Compound & Symmetry & Case & Functional & Remark & Result & experiment \\
\hline
Zn6S3Se2Te & P3m1 & - & PET-MAD-S 1.6 (machine-learned potential) & - & bulk elastic modulus 64 GPa & - \\
FeB-type TiSi & Pnma & - & PET-OMat-S (machine-learned potential) & - & average volume per atom 14.9 Å^3/atom & - \\
ZnAl6SiN8 & Pm & - & MACE-MPA-0+D3(BJ) (machine-learned potential) & - & average volume per atom 10.5 Å^3/atom & - \\
Ti2NbWCo8 & Pmm2 & biaxial ε∥ = +1%, (010) plane & PBEsol & - & N(E) within ~0.4 eV of EF 1.501 states/eV per atom; spin polarization near the Fermi level -9.59 %; largest local spin magnetic moment μ_spin 0.396 μB; average in-plane stress (σxx + σyy)/2 (tensile > 0) 4.490 GPa & - \\
Hf3ZrSSe7 & - & 2D sheet & PBEsol & - & E_f -1.35 eV/atom & - \\
CoZnO2 & R-3m & - & PET-OMat-S (machine-learned potential) & - & average volume per atom 10.0 Å^3/atom & - \\
LiAsBr4 & R-3m & - & vdW-DF-C09 & - & average volume per atom 24.2 Å^3/atom & - \\
Cd3Sn5S8 & Fmm2 & - & MACE-MPA-0 (machine-learned potential) & doubtful: it includes the strain energy of another functional's geometry & E_f -0.29 eV/atom & - \\
CdScInO4 & R3m & ε_[0001] = -1.5%, uniaxial & r²SCAN & - & conduction-band effective mass 0.27 m_e & - \\
MgLaInO4 & I4mm & - & TPSS & doubtful: it includes the strain energy of another functional's geometry & E_f -2.39 eV/atom & - \\
In2Ga4P5As & Cm & ε_[100] = -1.2%, uniaxial & revPBE & - & orientationally averaged effective hole mass (harmonic average) 0.224 m_e & - \\
Y3Si6N11 & P4bm & biaxial ε∥ = -0.75%, (110) plane & PBEsol & - & unit-cell parameter a 9.865 Å; unit-cell parameter c 4.810 Å; crystallographic density Dx 4.181 g/cm3; ⟨dNN⟩ 1.809 Å; distance from silicon to the closest atom in its first coordination shell 1.667 Å; longest Si–neighbour distance in the first coordination sphere 1.747 Å & - \\
FePtNi6 & P4/mmm & - & PET-OMat-S (machine-learned potential) & - & elastic modulus C44 120.8 GPa & - \\
MgZn4Se5 & R3m & - & PBE & - & average volume per atom 24.2 Å^3/atom & - \\
CaLu2CrO6 & R-3 & lattice parameters set to CaLa2CrO6 values & LAK & - & net spin moment 0.20 μB per atom & - \\
HfSiO4 & I-4m2 & - & PBEsol & - & computed energy band gap 4.05 eV & HfSiO4 (amorphous): band gap 6.0 eV \\
Ga8P5As3 & Pm & biaxial ε∥ = +1%, (100) plane & revPBE & - & strain-induced change in total energy 2.056 meV/atom; average in-plane stress (σxx + σyy)/2 (tensile > 0) 1.469 GPa & - \\
LaNbO4 & P-4m2 & lattice parameters set to YNbO4 values & r²SCAN & - & conduction-band effective mass 0.76 m_e & - \\
CdBe3S3Se & P3m1 & - & PBEsol & - & crystallographic density Dx 3.794 g/cm3; ⟨dNN⟩ 2.142 Å; unit-cell parameter a 3.614 Å; unit-cell parameter c 12.18 Å; average Be-site bond length (4 nearest neighbors) 2.169 Å & - \\
InGaAl2N4 & I-4 & -1.2% uniaxial strain along [100] & PBE0@PBE & - & computed smallest direct gap 4.096 eV & - \\
PdAu & R-3m & biaxial ε∥ = -0.5%, (0001) plane & PBE & - & computed energy band gap 0.00 eV & - \\
Sc7AlN8 & C2/m & - & PBE & - & average volume per atom 11.1 Å^3/atom & - \\
FeCo2Si6 & P-3m1 & +2% uniaxial strain along [0001] & PBEsol & - & unit-cell parameter a 3.733 Å; unit-cell parameter c 9.434 Å; crystallographic density Dx 4.990 g/cm3; ⟨dNN⟩ 2.303 Å; distance from cobalt to the closest atom in its first coordination shell 2.290 Å; longest Co–neighbour distance in the first coordination sphere 2.333 Å & - \\
rutile-type SiO2 & - & - & PBEsol & - & crystallographic density Dx 4.227 g/cm3; ⟨dNN⟩ 1.768 Å; unit-cell parameter a 4.194 Å; unit-cell parameter c 2.683 Å; average Si-site bond length (6 nearest neighbors) 1.783 Å & density 4.29 g/cm³ (stishovite (rutile structure), 298 K), a = 4.179, c = 2.665 Å (powder) \\
Ga2BAs3 & P3m1 & biaxial ε∥ = +2.4%, (10-10) plane & PET-MAD-S 1.6 (machine-learned potential) & - & strain-induced change in total energy 12.69 meV/atom; average in-plane stress (σxx + σyy)/2 (tensile > 0) 4.082 GPa & - \\
villiaumite (NaF) & - & - & PBE & - & crystallographic density Dx 2.692 g/cm3; ⟨dNN⟩ 2.348 Å; unit-cell parameter a 4.697 Å; average F-site bond length (6 nearest neighbors) 2.348 Å & density 2.79 g/cm³ (villiaumite, cubic), a = 4.6 Å (NaCl type, derived from density with Avogadro number 6.2e23, from measured density) \\
AlInGa2As4 & P-4m2 & - & PBEsol & - & unit-cell parameter a 4.090 Å; unit-cell parameter c 23.14 Å; crystallographic density Dx 4.983 g/cm3; ⟨dNN⟩ 2.488 Å; distance from arsenic to the closest atom in its first coordination shell 2.470 Å; longest As–neighbour distance in the first coordination sphere 2.600 Å & - \\
TiBiAl2O6 & R3 & - & HSEsol & - & net spin moment 0.10 μB per atom & - \\
SnGe7Si2 & R3m & biaxial ε∥ = -1%, (0001) plane & PBE & - & average volume per atom 23.9 Å^3/atom & - \\
rhombohedral AlF3 & - & at a pressure of 4 GPa & PBE & - & average volume per atom 10.5 Å^3/atom & AlF3 (R-3c) at ambient pressure: volume 10.90 Å³/atom (diffraction) \\
GeSiN2O & Cm & - & PBE & - & distance from germanium to the closest atom in its first coordination shell 1.790 Å; longest Ge–neighbour distance in the first coordination sphere 1.861 Å & - \\
InLiO & P4/mmm & biaxial ε∥ = -0.8%, (110) plane & LDA & without LO-TO splitting & top zone-centre optical mode 375 cm-1 & - \\